Calculated properties

## ordered Hf0.8Zr0.2Se2 (C2/m), 2D sheet, 2-layer-thick film
vdW-DF-C09 results
ionization potential: 5.7 eV

## HfS2, 2D sheet
LDA results
ionization potential: 6.6 eV

## ZrTe5 (Cmcm), sheet, 2 layers
LDA results
remark: doubtful: the k-points may have missed a band edge, or a crossing of bands
ionization potential: 4.8 eV

## InBP2 (P3m1), (11-20) face, slab thickness = 3.7 Å
GGA-PBE results
ionization potential: 5.3 eV

## Ga3As2Sb (Imm2), (010) face, slab thickness = 18.5 Å
PW91 results
ionization potential: 4.6 eV

## LaYO3 (P3m1), (11-20) face, slab thickness = 5.7 Å
HSE06@PBE results
ionization potential: 5.0 eV

## SnSi2Ge3 (P3m1), (11-20) face, 6.1-Å-thick slab passivated with hydrogen
GGA-PBE results
ionization potential: 4.7 eV

## SnHfS3 (Pnma), (010) face, slab thickness = 7.4 Å
LDA results
ionization potential: 6.1 eV

## marcasite-type RuTe2, (010) face, slab thickness = 16.0 Å
r²SCAN results
ionization potential: 4.7 eV

## wolframite-type InTaO4, (010) face, slab thickness = 5.8 Å
PW91 results
ionization potential: 7.2 eV

## W2MoS6 (Cm), sheet, 2 layers
rev-vdW-DF2 results
remark: doubtful
ionization potential: 5.4 eV

## Sc5AlN6 (C2/m), (100) surface, 13.2 Å film
r²SCAN results
ionization potential: 3.4 eV

## zinc-blende BP (F-43m), (110) surface, 6.4 Å film
HSE06@PBE results
ionization potential: 6.2 eV

## zinc-blende ZnS, (110) face, slab thickness = 7.6 Å
GGA-PBEsol results
ionization potential: 6.1 eV
expt.: ionisation energy 7.5 eV ((110) face, photoemission)

## InTe (P63/mmc), sheet, 1 layer
PBE+D3 results
ionization potential: 5.4 eV

## ordered As2S1.5Se1.5, 2D sheet
HSE06@PBE results
remark: doubtful
ionization potential: 5.6 eV